Calculated properties

According to PET-MAD-S 1.6 (machine-learned potential), fcc calcium [Fm-3m, cubic] has a longitudinal speed of sound in a polycrystal of 4.561 km/s, a transverse speed of sound in a polycrystal of 2.647 km/s and an elastic Debye temperature of 249.3 K. In experiments on it, the longitudinal speed of sound is 4.39 km/s, the transverse speed of sound is 2210 m/s (α (Cu type, fcc)) and the Debye temperature is 220 K (calorimetric, from specific heat between 1/3 and 2/3 of theta).

According to Stillinger-Weber (force field), wurtzite mercuric telluride (-1.2% equibiaxial strain in (11-20)) has a volume of 33 Å³ per atom. As measured, unstrained HgTe (F-43m) has a volume of 33.85 Å³/atom (diffraction).